DFT results

We ran DFT (r2SCAN) on cubic Cs2SnF6 [#225] and found that its ΔE_f is -3.00 eV/atom. We ran DFT (r2SCAN) on orthorhombic La6In2GaGe [#22] and found that its ΔE_f is -0.63 eV/atom. We ran DFT (PBEsol) on trigonal TaNbInGe [#164] and found that its ΔE_f is 0.11 eV/atom. We ran DFT (PBEsol) on Hf2MoGa2 [P4/mbm] and found that its ΔE_f is -0.41 eV/atom. We ran MS2 on cubic Cs2NaRhF6 [#225] and found that its ΔE_f is -2.38 eV/atom. We ran DFT (r2SCAN) on orthorhombic Li2UO4 [#65] and found that its ΔE_f is -2.80 eV/atom. Experimentally, Li2UO4 (Pnma) has a formation enthalpy of -1968.2 kJ/mol, or -2.9141 eV/atom (298.15 K). When LaZnAl2Ge [I4mm] is calculated with hybrid DFT (HSE06) (remark: doubtful: it includes the strain energy of another functional's geometry), the ΔE_f is -0.50 eV/atom. When Pt10InPb [Pmmm] is calculated with DFT (PBEsol), the ΔE_f is -0.12 eV/atom. We ran GAM on cubic Cu3PS4 [#215] and found that its ΔE_f is -0.17 eV/atom. When rhombohedral SnGe8C [#160] is calculated with DFT (LDA) (remark: doubtful: it includes the strain energy of another functional's geometry), the ΔE_f is 0.33 eV/atom. We ran MACE-MPA-0 (machine-learned potential) on MgIn2Ga [I-4m2] and found that its ΔE_f is -0.04 eV/atom. We ran optPBE-vdW on tetragonal Ni2AgCuIn8 [#89] and found that its ΔE_f is -0.04 eV/atom. When monoclinic Ge7C3 [#8] is calculated with DFT (PBEsol), the ΔE_f is 0.52 eV/atom. When tetragonal Nb2W3TiC6 [#99] is calculated with DFT (r2SCAN), the ΔE_f is -0.31 eV/atom. We ran DFT (PBEsol) on tetragonal NiCo3Ag3Cu [#115] and found that its ΔE_f is 0.35 eV/atom. When rhombohedral Ti2Co3Ga [#166] is calculated with hybrid DFT (HSE06) (remark: doubtful: it includes the strain energy of another functional's geometry), the ΔE_f is 0.01 eV/atom. When Mo2Ir3Au3 [Pmmn] is calculated with MACE-MPA-0 (machine-learned potential), the ΔE_f is 0.09 eV/atom. When monoclinic MoSe2 [#11] is calculated with r2SCAN+D3(BJ), the ΔE_f is -0.63 eV/atom. Experimentally, MoSe2 (P63/mmc) has a formation enthalpy of -0.8091 eV/atom (powder, 298.15 K, fluorine-combustion calorimetry). We ran PET-MAD-S 1.6 (machine-learned potential) on triclinic Hf4TeSe3 [#1] and found that its ΔE_f is -1.10 eV/atom. We ran SevenNet-l3i5 (machine-learned potential) on tetragonal Ru3CoPtNi [#99] and found that its ΔE_f is 0.13 eV/atom. When tetragonal YRh2GaSi [#129] is calculated with AM05 (remark: doubtful: it includes the strain energy of another functional's geometry), the ΔE_f is -1.01 eV/atom. We ran MS2 on tetragonal Rb2CaMgSb2 [#115] (remark: doubtful: it includes the strain energy of another functional's geometry) and found that its ΔE_f is -0.71 eV/atom. When NiAs-type TiTe [P63/mmc] is calculated with DFT (PBEsol), the ΔE_f is -0.69 eV/atom. When cubic Pd2AuTl [#221] is calculated with SCAN (remark: doubtful: it includes the strain energy of another functional's geometry), the ΔE_f is -0.13 eV/atom. We ran r2SCAN+rVV10 on rhombohedral Y4Cu2ZnGa [#166] and found that its ΔE_f is -0.39 eV/atom. We ran r2SCAN-L on monoclinic LuNbS4 [#15] (remark: doubtful: it includes the strain energy of another functional's geometry) and found that its ΔE_f is -1.46 eV/atom. When HfSTe [P-6m2] is calculated with rev-vdW-DF2, the ΔE_f is -1.05 eV/atom. When TaC2 [P6/mmm] is calculated with hybrid DFT (HSE06) (remark: doubtful: it includes the strain energy of another functional's geometry), the ΔE_f is 1.47 eV/atom. When Ruddlesden–Popper Sr3Ti2O7 [I4/mmm] is calculated with DFT (PBEsol), the ΔE_f is -3.22 eV/atom. We ran r2SCAN+rVV10 on tetragonal Ta3Cr2 [#139] (remark: doubtful: it includes the strain energy of another functional's geometry) and found that its ΔE_f is 0.09 eV/atom. When GaAl6NP6 [Cm] is calculated with r2SCAN+D3(BJ) (remark: doubtful: it includes the strain energy of another functional's geometry), the ΔE_f is -0.73 eV/atom. When monoclinic H2TeAsF5 [#4] is calculated with r2SCAN+D3(BJ) (remark: doubtful: the cells may differ in a second way, such as a distortion that only some of them made, so their differences needn't come from the stated change), the ΔE_f is -1.51 eV/atom.